Simulation summary

Compound	Space group	Case	Theory	Remark	Result	lab value
MnPbTeO₆	P312	neutral F interstitial, 27 atoms/cell	r²SCAN	not the ground state	theoretical maximum gap around the Fermi energy 1.463 eV; theoretical gap between the highest occupied and lowest unoccupied levels 0.000 eV	-
ordered In₀.₅Ga₀.₅Sb	Pmc2₁	substitutional Al impurity at the In site, substituted fraction x = 1/8	HSEsol	-	theoretical maximum gap around the Fermi energy 0.473 eV; theoretical gap between the highest occupied and lowest unoccupied levels 0.473 eV	undoped In0.5Ga0.5Sb (alloy, F-43m): band gap = 0.43 eV
Cd2SeTe	Pmm2	neutral Cd vacancy (site 1 of 6), 24-atom cell	HSE06	doubtful: the moment doesn't fit the electron count, so bands are partly filled on this k-mesh	theoretical maximum gap around the Fermi energy 1.157 eV; theoretical gap between the highest occupied and lowest unoccupied levels 0.000 eV; net μ_spin per cell 1.25 Bohr magnetons; largest single-site spin moment (m_max) 0.250 Bohr magnetons	-
Li₂TiTeO₆	R3	substitutional Mn impurity at the Li site (3-fold site), substituted fraction x = 1/8	PBEsol0	doubtful: the moment doesn't fit the electron count, so bands are partly filled on this k-mesh	theoretical maximum gap around the Fermi energy 2.378 eV; theoretical gap between the highest occupied and lowest unoccupied levels 0.000 eV; net μ_spin per cell 4.75 Bohr magnetons; largest single-site spin moment (m_max) 4.532 Bohr magnetons	undoped Li2TiTeO6 (Pnn2): band gap = 3.67 eV
ordered Ga₀.₆Al₀.₄As	Cm	-	LDA	-	theoretical maximum gap around the Fermi energy 0.742 eV; theoretical gap between the highest occupied and lowest unoccupied levels 0.742 eV	Ga0.6Al0.4As (alloy, F-43m): band gap = 1.92 eV (film, 296 K, band-edge photoluminescence peak energy, composition by AES)
silver(I) arsenate	P1̄	-	HSE06	-	theoretical maximum gap around the Fermi energy 1.292 eV; theoretical gap between the highest occupied and lowest unoccupied levels 1.292 eV	Ag3AsO4 (P-43n): band gap = 1.55 eV (powder, diffuse reflectance)
Cd₂Zn₂S₃Se	R3m	-	PBEsol	-	theoretical maximum gap around the Fermi energy 0.462 eV; theoretical gap between the highest occupied and lowest unoccupied levels 0.462 eV	-
NaSrLaBr6	P3	neutral Br vacancy (next to 8 Br, 1 La, 1 Na and 2 Sr), 27-atom cell	r²SCAN	-	theoretical maximum gap around the Fermi energy 3.855 eV; theoretical gap between the highest occupied and lowest unoccupied levels 0.177 eV	-